DFT results

compound  space group  system  theory  remark  calculated band gap [eV]  measured
PtSSe  -  sheet, two layers, parallel, S over Pt  HSE06  -  1.42  -
In2MgZnSi2N6  P1, no. 1  2 + 2 superlattice  r²SCAN+D4  -  2.29  -
InGaSeTe  -  nanosheet, two layers, parallel, Se over Ga  PBE+D3(BJ)  -  1.06  -
TaNbSe2Te2  P3m1, no. 156  -  rev-vdW-DF2  -  0.00  -
lanthanum scandium lutetium oxide (LaScLu2O6)  P3m1, no. 156  2 + 2 superlattice  PBEsol0  doubtful: the k-points may have missed a band edge, or a crossing of bands  5.27  -
SnSiCS  -  sheet, two layers, turned 180°, Sn over S  HSE03  doubtful: the run may have ended in a false, metastable or unconverged electronic or spin state  0.00  -
molybdenum(IV) telluride (MoTe2)  -  nanosheet, two layers, parallel, Te over a hollow  r²SCAN+rVV10  -  1.12  -
AlInB2N4  P3m1  1 + 1 superlattice  GW (G₀W₀@PBE)  -  1.88  -
aluminum gallium nitride (AlGaN2)  Pmc21, no. 26  1 + 1 superlattice  HSE06@PBE  -  4.13  -
platinum disulphide (PtS2)  -  nanosheet, two layers, turned 180°, S over a deeper S  HSE06@PBE  -  1.79  -
moly disulfide (MoS2)  -  nanosheet  PBE+D3(BJ)  -  1.77  -
barium niobium titanium oxide (Ba2NbTiO6)  P4/mmm, no. 123  -  LDA (VWN)  -  0.00  -
AlGaAs2  P3m1  3 + 3 superlattice  HSE06@PBE  -  1.57  -
indium gallium aluminum arsenide (InGaAlAs3)  Pc, no. 7  2 + 2 superlattice  LAK  -  1.44  -
M'-YTaO4  P2/c  -  PBE  -  4.09  optical gap 5.1 eV (at an unstated temperature, from absorption and luminescence, on a powder)
WSSe  -  sheet, two layers, parallel, Se over a hollow  HSE06@PBE  -  1.57  -
Fe-Co-Ni-Pt compound Fe2Co2NiPt  P4mm, no. 99  1 + 1 superlattice  PBE  -  0.00  -
CaCl2  -  sheet, two layers, parallel, Cl over Cl  HSE06@PBE  -  7.27  -
ZrSSe  -  sheet, two layers, turned 180°, S over Zr  HSEsol  -  1.12  -
cesium potassium cadmium antimonide (CsK3Cd4Sb4)  P2/m, no. 10  -  PBEsol  -  0.00  -
WSeTe  -  nanosheet, two layers, turned 180°, Se over a hollow  HSE06@PBE  -  1.37  -
cobalt ditelluride (CoTe2)  -  nanosheet, two layers, parallel, Te over Co  PW91  -  0.00  -
zirconium chloride (ZrCl4)  P2/c, no. 13  -  HSE06  -  4.85  -
α-BeCl2  Ibam  -  HSE06@PBE  -  7.93  -